First-principles data

Rb2Pt4SeS5 (space group Cm) by HSE06 → lattice parameter along the a axis 12.43 Å, unit-cell parameter b 7.092 Å, c-axis lattice parameter 8.102 Å, calculated density 6.570 g cm⁻³, mean NN distance 2.534 Å, β (conventional cell) 122.6 °
InAlSbAs (space group Pmm2), keeping the InGaSbAs lattice by vdW-DF-C09 → computed minimum direct band gap 0.298 eV
La₂FeIr₄Ge₃ (space group P4̄m2) by r2SCAN (remark: not the ground state; without LO-TO splitting) → highest-frequency Γ mode without LO–TO splitting 264 1/cm
Ni₃Bi (space group I4/mmm) by r2SCAN → lowest optical-branch frequency at the BZ center (negative for an imaginary mode) 111.6 1/cm
Sr₂Cu₂O₅ (space group Pbam), uniaxially strained by +2.4% along [100] by r2SCAN → lattice parameter along the a axis 5.610 Å, unit-cell parameter b 10.82 Å, c-axis lattice parameter 3.681 Å, calculated density 5.684 g cm⁻³, mean NN distance 2.021 Å, minimum first-shell distance around Cu 1.848 Å; vs observed: Sr2Cu2O5 (Pbam): a = 5.424, b = 10.837, c = 3.731 Å (powder X-ray diffraction, on the paper's own axes)
HfNbCS (space group P3̄m1) by MACE-MPA-0 (machine-learned potential) → atomic volume 14.3 Å3/atom
Hf₃Ga₃Al₂ (space group Pmmm) by r2SCAN+SOC → atomic volume 17.6 Å3/atom
MgBi2O6 (space group P42/mnm), +1% biaxial strain in the (001) plane by MACE-MPA-0 (machine-learned potential) → ΔE vs. the undeformed cell 1.470 meV per atom, average in-plane normal stress (+ tensile, − compressive) 1.744 GPa
CaIrO3-type magnesium metasilicate, -3% (001) biaxial strain by SCAN → spectral reflectance at 589 nm 7.462 %, 589 nm refractive index 1.752, 589 nm extinction coefficient 0.000, 193 nm refractive index 1.916, 193 nm extinction coefficient 0.000; vs observed: unstrained MgSiO3 (clinoenstatite): refractive index = 1.66 (at 589 nm, single listed index)
Ta₆WMo (space group Fmmm) by EAM (force field) → atomic volume 17.3 Å3/atom
tungsten thiotetrabromide (WSBr₄) (space group P1̄), under 1 GPa pressure by DD-r2SCANH → computed minimum direct band gap 2.638 eV
orthorhombic BeSiN2 (space group Pna21), +0.75% biaxial strain in the (001) plane by HSE06 → lattice parameter along the a axis 4.999 Å, unit-cell parameter b 5.771 Å, c-axis lattice parameter 4.649 Å, calculated density 3.225 g cm⁻³, mean NN distance 1.746 Å, minimum first-shell distance around Si 1.738 Å; vs observed: BeSiN2 (Pna21): a = 4.977, b = 5.747, c = 4.674 Å (diffraction, on the paper's own axes); unstrained BeSiN2 (Pna21): density = 3.24 g/cm³ (298 K, X-ray)
SrLaZn2Si2 (space group P-3m1), +2.25% biaxial strain in the (0001) plane by SG4 → atomic volume 22.9 Å3/atom
TiZr₃S₄Se₄ (space group P3m1), under uniaxial strain of +1% in the [11̄00] direction, other dimensions fixed by rev-vdW-DF2 → ΔE vs. the undeformed cell 0.776 meV per atom, stress along the uniaxial loading direction (positive for tension) 1.215 GPa
K₄Cu₂AsSb (space group Amm2), uniaxially strained by -3% along [100] by r2SCAN → electron band mass 0.38 mₑ
ZrHf₃SSe₇ (space group Cm) by r2SCAN+rVV10 → electron band mass 0.52 mₑ